Zn₂Ni₂NbTi (space group #164) (at a pressure of 10 GPa) was studied in DFT-PBEsol, where its DOS near E_F (about ±0.2 eV) equals 0.392 states/eV per atom.

Within HSE06+D3(BJ), gray selenium (+3% strain along the [0001] axis, no transverse cell relaxation) is found to have a calculated VBM–CBM gap of 1.25 eV. Measurements on unstrained Se (hexagonal, P3121) find a band gap of 1.77 eV.

Within BEEF-vdW, PbFeMn₂ (space group #123) is found to have a ΔH_f of 0.39 eV per atom.

Within DFT-HSE06, Sn2Pb2S3Se (space group Cm) is found to have a volume per atom of 26.8 A^3/atom.

SnZn₃SeTe₃ (space group #123) was studied in HSEsol, where its calculated VBM–CBM gap equals 0.00 eV.

Within r2SCAN+rVV10, cubic antiperovskite Ca₃NBi (at a pressure of 2 GPa) is found to have a volume per atom of 22.5 A^3/atom. As measured, Ca3NBi (Pm-3m) at ambient pressure has a volume of 23.36 Å³/atom (diffraction).

Within AM05, Heusler InAu₂Zr is found to have a volume per atom of 18.9 A^3/atom. In experiments on it, the volume is 19.05 Å³/atom (diffraction).

Within DFT-PBEsol, TiScP₂ (space group #166) (at a pressure of 5 GPa) is found to have a volume per atom of 15.8 A^3/atom.

Within DFT-PBEsol, ordered LiGe₀.₅Si₀.₅S₂ (space group #42) (remark: without LO-TO splitting) is found to have a highest Γ-point phonon frequency of 518 1/cm.

SnCa₄Te₅ (space group #139) was studied in DFT-r2SCAN, where its m_h* (harmonic average over directions) equals 0.105 m0.

Within DFT-HSE06, LiNbO3-type ZnGeO3 (space group R3c) (-2% uniaxial strain along [11-20]) is found to have a calculated VBM–CBM gap of 3.71 eV.

Within PBEsol+DMFT, Pt₂FeMn (space group #119) is found to have a largest screened d-shell local moment in the paramagnetic phase of 3.793 μ_B and a largest instantaneous d-shell moment m_inst of 3.922 μ_B.